Simulation summary

1. CoSb2O6 (space group P42/mnm): HSE06+D3 (remark: D3 may have made this false) average volume per atom 11.0 Å3/atom [expt.: volume = 11.14 Å³/atom (diffraction)]
2. LB4 (space group I4₁cd, no. 110): AM05 average volume per atom 9.4 Å3/atom [expt.: volume = 8.89 Å³/atom (diffraction)]
3. orthorhombic neodymium gallium oxide: MS2 longitudinal acoustic velocity (v_L) 6.24 km s⁻¹, transverse sound velocity 3.34 km s⁻¹, Θ_D 490 K [expt.: Debye temperature = 514.2 K (77 K, from elastic constants, ultrasonic elastic constants)]
4. CdCl2-type cobaltous chloride (space group R-3m, no. 166): HSE06 static relative permittivity 4.8